When ordered WS0.5Se1.5 in No. 156 is calculated with rev-vdW-DF2, the second-order elastic constant C33 is 50.62 GPa, the second-order elastic constant C44 is 17.59 GPa and the polycrystalline Poisson's ratio ν (Hill average) is 0.201.

When BiI6InNa2 in No. 146 (+1% biaxial strain in the (0001) plane) is calculated with r2SCAN meta-GGA, the calculated electronic band gap is 1.85 eV.

We ran GGA-PBEsol on AgCuGeHgTe4 in No. 5 (C2 order) and found that its mass density is 6.626 g/cm3, its ⟨dNN⟩ is 2.621 Å, its a-axis length is 8.771 Å, its unit cell dimension b is 12.30 Å, its c-axis lattice parameter is 13.97 Å and its β angle of the conventional unit cell is 107.8 degrees.

We ran GGA-PBEsol on gamma-MoC in P-6m2 (+0.75% biaxial strain in the (0001) plane) and found that its electronic density of states near the Fermi level (within about 0.2 eV) is 0.215 states/eV per atom, its mean magnitude of the group velocity on the Fermi surface is 5.671 10⁵ m/s, its E_strained − E_unstrained is 2.861 meV atom⁻¹ and its mean in-plane normal stress in the tension-positive convention is 5.821 GPa.

When ordered Cd0.6Hg0.4S0.6Te0.4 in No. 119 is calculated with r2SCAN meta-GGA (remark: doubtful: the gap is so narrow that the bands may be inverted), the effective mass of electrons is 0.04 mₑ.

When AlSe4W in No. 47 is calculated with r2SCAN meta-GGA, the electronic density of states near the Fermi level (within about 0.4 eV) is 0.520 states/eV per atom.

When gamma-GeTe is calculated with mBEEF, the median energy of optical transitions is 1.448 eV.

When Sc4SiTe3 in No. 221 is calculated with WC, the electronic density of states near the Fermi level (within about 0.2 eV) is 0.451 states/eV per atom.

When CsRhS2 in R3m is calculated with MVS, the harmonic mean of the directional hole effective masses is 1.409 mₑ.

When C7H5P in No. 7 (+1% uniaxial strain along [010]) is calculated with HSE06+D3 (remark: doubtful: the cell may not be fully relaxed), the effective mass of electrons is 2.17 mₑ.

We ran GGA-PBEsol on CoIrTa in No. 25 and found that its formation energy is -0.44 eV/atom.

We ran r2SCAN meta-GGA on LaSH in P-6m2 (at 9 GPa) and found that its volume per atom is 16.8 A^3/atom.

When In4SnTe7 in No. 164 is calculated with GGA-PBEsol, the calculated electronic band gap is 0.00 eV.

When AgCrHf2 in No. 123 is calculated with WC (remark: doubtful: it includes the strain energy of another functional's geometry), the formation energy is 0.00 eV/atom.

Experimentally, I3PbTl (Cmcm) has a band gap of 2.23 eV (powder, 295 K, diffuse reflectance). We ran evGW0@PBEsol on I3PbTl in No. 62 and found that its calculated electronic band gap is 3.18 eV.

We ran GGA-PBEsol on NNbTa in No. 8 (-0.75% biaxial strain in the (001) plane) (remark: doubtful) and found that its E_strained − E_unstrained is 2.102 meV atom⁻¹.

When AlCrFe in No. 107 is calculated with RPA@PBEsol (remark: doubtful: it includes the strain energy of another functional's geometry), the formation energy is -0.10 eV/atom.

We ran PBEsol+DMFT on Gd2NiZn3 in No. 25 (remark: 4f levels left out) and found that its calculated electronic band gap is 0.00 eV.

When Fe3Ge4Mn in No. 146 (on the lattice of MnFe3Si4) is calculated with r2SCAN meta-GGA, the electronic density of states near the Fermi level (within about 0.2 eV) is 0.555 states/eV per atom, the spin polarization near EF is -77.17 % and the maximum site-projected spin moment is 2.088 μB.

When AlIr4Ti5 in No. 123 is calculated with DFT-LDA, the volume per atom is 14.5 A^3/atom.

We ran AK13 on CrF5Mn in No. 15 and found that its maximum site-projected spin moment is 4.701 μB.

We ran PBEsol0 on Cu7NaO4 in No. 12 and found that its calculated electronic band gap is 3.04 eV.

When Sc3C2Ge in P63/mmc (-2.25% biaxial strain in the (11-20) plane, other dimensions held) is calculated with GGA-PBEsol, the ⟨dNN⟩ is 2.336 Å, the d_min(Ge–first shell) is 2.922 Å and the distance from germanium to the furthest atom in its first coordination sphere is 3.255 Å.

When GeMnO4 in No. 12 is calculated with HSE06 hybrid DFT, the magnetization M is 0.50 Bohr magnetons per atom.

We ran r2SCAN+D3(BJ)-ATM on Ba2GaNbO6 in No. 123 (-1.6% uniaxial strain along [100]) and found that its E_strained − E_unstrained is 2.855 meV atom⁻¹ and its stress along the uniaxial loading direction (positive for tension) is -4.408 GPa.

We ran r2SCAN meta-GGA on Al2Ga5Sb7 in No. 119 (-2.4% uniaxial strain along [001]) and found that its effective mass of electrons is 0.06 mₑ.

When Pb3Y2MoO9 in P-3m1 is calculated with HSE06 hybrid DFT, the calculated electronic band gap is 3.24 eV.

We ran HSE06 hybrid DFT on LiO6Ti2Y in No. 146 and found that its formation energy is -3.23 eV/atom.

We ran HSE06 hybrid DFT on MgZrTe2 in P63/mmc (at 0.5 GPa) and found that its calculated Eg^dir is 0.672 eV and its harmonic mean of the directional hole effective masses is 0.652 mₑ.

When BaCu2GaS4 in I-42m is calculated with r2SCAN meta-GGA, the formation energy is -0.99 eV/atom.

When AuCl4Ga in No. 82 is calculated with DFT-LDA, the calculated electronic band gap is 1.87 eV.

When In2Al4PSb5 in Cm (-3.6% biaxial strain in the (001) plane, other dimensions held) is calculated with HSE06 hybrid DFT, the calculated Eg^dir is 1.189 eV and the mean in-plane normal stress in the tension-positive convention is -5.763 GPa.